{"formula": "TlSbF6", "sg": "R-3m", "case": "strained +4.5% in shear between [1-100] and [11-20]", "xc": "PBEsol", "remark": "without LO-TO splitting", "maximum zone-center phonon frequency (no LO-TO splitting) [cm^-1]": 608}
{"formula": "BeZn3Se4", "sg": "Pm", "xc": "WC", "remark": "doubtful: it includes the strain energy of another functional's geometry", "formation energy from the elements [eV atom⁻¹]": -0.68}
{"formula": "Al3PAsSb", "sg": "C2221", "case": "at p = 3 GPa", "xc": "r2SCAN", "V/N [A^3/atom]": 23.1}
{"formula": "Nb3SnS7Se", "sg": "P3m1", "xc": "rVV10", "remark": "without LO-TO splitting", "maximum zone-center phonon frequency (no LO-TO splitting) [cm^-1]": 360}
{"formula": "AgBC4N4", "sg": "P-43m", "case": "+1.5% uniaxial strain along [111]", "xc": "RS-DDH", "computed E_gap [eV]": 8.11}
{"formula": "HfTaC2", "sg": "R-3m", "xc": "PBEsol", "ρ_0λ within the basal plane [10⁻¹⁶ Ω m²]": 10.38, "ρλ product along [001] [10⁻¹⁶ Ω m²]": 9.708}
{"formula": "Ge3Sn3S4Se2", "sg": "P3m1", "xc": "mBEEF", "remark": "doubtful: it includes the strain energy of another functional's geometry", "formation energy from the elements [eV atom⁻¹]": -0.17}
{"formula": "Sn2OF2", "sg": "C2/m", "xc": "rVV10", "formation energy from the elements [eV atom⁻¹]": -2.03}
{"formula": "LaCuSb", "sg": "P-6m2", "xc": "PET-MAD-S 1.6 (machine-learned potential)", "lowest zone-center optical phonon frequency (negative if imaginary) [cm^-1]": 23.44}
{"formula": "Ca2CdWO6", "sg": "R3", "xc": "LDA", "average electron effective mass [m₀]": 1.24}
{"formula": "CaLaZnSbO6", "sg": "Cm", "xc": "HSE06", "average electron effective mass [m₀]": 0.42}
{"formula": "CoCu", "sg": "Pm-3m", "xc": "HSE06", "formation energy from the elements [eV atom⁻¹]": 0.18}
{"formula": "Lu6TeS12", "sg": "R-3", "case": "in the unit cell of Sc6TeS12", "xc": "r2SCAN", "remark": "without LO-TO splitting", "maximum zone-center phonon frequency (no LO-TO splitting) [cm^-1]": 377}
{"formula": "Hf3ON", "sg": "R3m", "xc": "HSE06", "remark": "doubtful: it includes the strain energy of another functional's geometry", "formation energy from the elements [eV atom⁻¹]": -1.70}
{"formula": "Nb3SeTe8", "sg": "C2/m", "xc": "r2SCAN", "remark": "doubtful: it includes the strain energy of another functional's geometry", "formation energy from the elements [eV atom⁻¹]": -0.28}
{"formula": "Sr2Pd2Ag", "sg": "Immm", "xc": "HSE06", "computed E_gap [eV]": 0.00}
{"formula": "LuVO4", "sg": "Cmcm", "xc": "LDA", "formation energy from the elements [eV atom⁻¹]": -3.24}
{"formula": "SiSe2", "sg": "Ibam", "case": "at 6 GPa", "observed": "SiSe2 (Ibam) at ambient pressure: volume 28.28 Å³/atom (diffraction)", "xc": "r2SCAN+D3(BJ)", "V/N [A^3/atom]": 22.4}
{"formula": "Bi2STeCl2", "sg": "P3m1", "case": "-1% uniaxial strain parallel to [0001]", "xc": "DSH", "computed min. direct gap [eV]": 1.921}
{"formula": "LaTiC", "sg": "Pmmn", "xc": "PET-OMat-S (machine-learned potential)", "V/N [A^3/atom]": 21.1}
{"formula": "BeZn2STeSe", "sg": "C2", "xc": "GLLB-SC", "computed min. direct gap [eV]": 2.722}
{"formula": "In5GaP2Bi4", "sg": "C2", "xc": "PBEsol", "Debye temperature from elastic wave velocities [K]": 171.0}
{"formula": "MgZr3", "sg": "Pmmn", "xc": "SevenNet-l3i5 (machine-learned potential)", "VRH shear modulus G [GPa]": 25.52, "VRH-averaged elastic modulus E [GPa]": 69.29, "ν_H": 0.357, "longitudinal acoustic velocity (polycrystalline average) [km/s]": 4.583, "S-wave velocity of the polycrystalline material [km/s]": 2.159, "Debye temperature from elastic wave velocities [K]": 255.9}
{"formula": "Sc3In2N5", "sg": "C2/m", "xc": "PET-MAD-S 1.6 (machine-learned potential)", "formation energy from the elements [eV atom⁻¹]": -1.30}